Calculated properties

## orthorhombic potassium nickel sulfide K2NiS2 [Immm]
r²SCAN results
cell volume per atom: 22.6 Å³ per atom

## Rb2BaHgF8 [P2/m]
r²SCAN results
cell volume per atom: 19.0 Å³ per atom

## orthorhombic Ni3Zn5 intermetallic [Cmmm]
r²SCAN results
cell volume per atom: 12.1 Å³ per atom

## rhombohedral lanthanum palladium germanide La2Pd6Ge [R-3m]
r²SCAN results
cell volume per atom: 19.1 Å³ per atom

## tetragonal barium magnesium germanide BaMg2Ge2 [I4/mmm]
r²SCAN results
cell volume per atom: 24.7 Å³ per atom
measured: volume = 24.71 Å³/atom (diffraction)

## La5ZnSe4 [I4/m]
r2SCAN+rVV10 results
cell volume per atom: 28.5 Å³ per atom

## ThIrBi [F-43m]
r2SCAN+rVV10 results
cell volume per atom: 26.2 Å³ per atom

## monoclinic niobium palladium silicide NbPdSi [P2_1/m]
r²SCAN results
cell volume per atom: 15.1 Å³ per atom

## NbNiZn2 [P4/mmm]
r²SCAN results
cell volume per atom: 13.7 Å³ per atom

## triclinic C4H4CuIN2S [P-1]
r2SCAN+rVV10 results
cell volume per atom: 13.2 Å³ per atom

## orthorhombic bismuth manganese tin selenide BiMnSn2Se5 [Cmc2_1]
r2SCAN+rVV10 results
cell volume per atom: 26.8 Å³ per atom

## orthorhombic lanthanum tin silicide LaSnSi [Cmcm]
r²SCAN results
cell volume per atom: 27.0 Å³ per atom

## tetragonal (NH4)2MnCl6 [I4/m]
r2SCAN+U+rVV10 results
cell volume per atom: 13.3 Å³ per atom

## β-NH4LiSO4 [Pna2_1]
r²SCAN results
cell volume per atom: 9.5 Å³ per atom
measured: NH4LiSO4 (Pca21): volume = 9.91 Å³/atom (300 K, diffraction)

## CoGa2O4 [P4122]
r2SCAN+U results
cell volume per atom: 10.3 Å³ per atom

## cubic iron titanium silicide Fe2TiSi [Fm-3m]
r²SCAN results
cell volume per atom: 11.2 Å³ per atom